Simulation summary

Calculations on neutral interstitial He in Sn2Ca6O in P-3m1, trigonal (27-atom supercell, referenced to the pure elements) with PET-OMAD-S (machine-learned potential) yield a formation enthalpy of 1.70 eV.
Calculations on Al4CoSc2Ge2(100) in I4/mmm, tetragonal (8.0-Å-thick slab) with DFT (r2SCAN) yield a work function φ of 4.22 eV.
With DFT (r2SCAN), we obtain for Pd5Se(010) in C2/m, monoclinic (4.3-Å-thick slab) a surface energy per unit area of 1.07 J m⁻².
Calculations on a neutral N vacancy (site 1 of 2) in Zr3W3N4 in C2 (30-atom cell) with DFT (r2SCAN) yield a DOS within ~0.4 eV of EF of 0.408 states/eV per atom.
With DFT (PBEsol), we obtain for magnesium sesquicarbide(001) in Pnnm, orthorhombic (5.6-Å-thick slab) a surface energy per unit area of 1.12 J m⁻².
Calculations on ZnNiY2(110) in P4/mmm, tetragonal (7.2-Å-thick slab) with DFT (PBEsol) yield a work function φ of 3.40 eV.
With hybrid DFT (HSE06), we obtain for Zr3Sr2O8(110) in C2/m, monoclinic (11.2-Å-thick slab) a surface energy per unit area of 0.99 J m⁻².
Calculations on AlAg in P63/m, hexagonal with EAM (force field) yield a V/N of 18.8 Å³/atom. In experiments on AlAg (R-3m), the volume is 17.18 Å³/atom (diffraction).
Calculations on CaSr2Ba3 in Cmmm, orthorhombic with hybrid DFT (HSE06) yield a DOS within ~0.4 eV of EF of 1.274 states/eV per atom.
With DFT (r2SCAN), we obtain for ZrHfC(11-20) in P3m1, trigonal (4.9-Å-thick slab) a computed VBM–CBM gap of 0.00 eV.
Calculations on K2SrZn2S4 in C2/m with DFT (r2SCAN) yield a length of lattice vector a of 15.73 Å, a b-axis length of 4.026 Å and a c-axis lattice parameter of 7.952 Å.
Calculations on a two-dimensional crystal of SbSeCl in P21/m, monoclinic (3-layer stack) with rVV10 yield a hole effective mass (harmonic mean over directions) of 1.476 m0.
With hybrid DFT (HSE06), we obtain for ZrTi2HfO in P4/mmm, tetragonal a computed VBM–CBM gap of 0.00 eV.
Calculations on BiTa3Cs4O12 in Im-3m, cubic with MACE-MPA-0 (machine-learned potential) yield an enthalpy of formation of -2.19 eV atom⁻¹.
With hybrid DFT (HSE06), we obtain for the (101) surface of LaY4Al5 in P4/mmm (10.6 Å film) a work function φ of 3.35 eV.
Calculations on ordered SnTe0.25Se0.75 in Pm-3m, cubic with DFT (LDA) yield a computed VBM–CBM gap of 0.00 eV.
Calculations on ordered In0.6Al0.4As0.8Sb0.2 in Imm2, orthorhombic with HISS yield a computed Eg^dir of 1.219 eV and a hole effective mass (harmonic mean over directions) of 0.173 m0.
Calculations on the (10-10) surface of AuCu2Sn3 in P-3m1 (3.6 Å film) with HSE12s yield a work function φ of 4.46 eV.
Calculations on Ga on the Cu site in Cr2CuTe4 in I41/amd, tetragonal (sublattice concentration 1/4) with hybrid DFT (HSE06) yield a DOS within ~0.4 eV of EF of 0.181 states/eV per atom, a spin polarization around the Fermi energy of 22.71 %, a net spin magnetization integrated over the cell of 23.05 μB and a maximum spin magnetic moment on a single atom of 3.363 μB.
With DFT (r2SCAN), we obtain for Sc4InGaN2 in P-6m2 a V/N of 16.4 Å³/atom.
Calculations on AgLiSb2O4 in Pm, monoclinic with HSE06+BSE yield an EB of the lowest-lying direct exciton of 0.401 eV and a refractive index at 589 nm including excitonic effects of 2.476.
Calculations on Pd on the Cu site in Sn3CuAu2 in P21/m, monoclinic (sublattice concentration 1/4) with DFT (PBEsol) yield a length of lattice vector a of 4.219 Å, a b-axis length of 5.446 Å, a c-axis lattice parameter of 11.32 Å, an average distance from the impurity site to the 8 nearest atoms of 2.737 Å and a volume change per atom of 0.291 %.
Calculations on ordered HfTe0.5Se3.5 in Pm, monoclinic with DFT (r2SCAN) yield a DOS within ~0.4 eV of EF of 0.123 states/eV per atom, an arithmetic mean of the Voigt and Reuss shear moduli of 31.62 GPa, a modulus of elasticity (Hill average) of 75.84 GPa, a ΔE_mix vs. P4/mcc HfTe4 and P4/mcc HfSe4 of 2.440 meV atom⁻¹, a polycrystalline Poisson's ratio ν (Hill average) of 0.199 and a longitudinal acoustic velocity (polycrystalline average) of 3.548 km s⁻¹.
With DFT (PBEsol), we obtain for ordered Sn0.5Ge0.25Si0.25(001) in P21/m, monoclinic (d_slab = 20.9 Å, hydrogen termination) a conduction band minimum below the vacuum level of 4.17 eV.